Simulation summary

formula, symmetry, functional, lattice constant a [Å], lattice constant c [Å], measured
brown phase BaNd2CuO5, -, r2SCAN+rVV10, 6.694, 5.803, "a = 6.703, c = 5.819 Å"
RhGa3, P42/mnm, SCAN, 6.444, 6.574, "a = 6.481, c = 6.527 Å (powder XRD)"
LaCoGe3, "I4mm, tetragonal", revPBE, 4.390, 9.996, "a = 4.351, c = 9.872 Å (tetragonal BaNiSn3 type, 300 K, powder X-ray diffraction)"
EuZn2P2, "P-3m1, trigonal", rev-vdW-DF2, 4.063, 6.801, "a = 4.085, c = 7.002 Å (trigonal anti-La2O3 (CaAl2Si2) type, single crystal, 213 K, single-crystal X-ray diffraction)"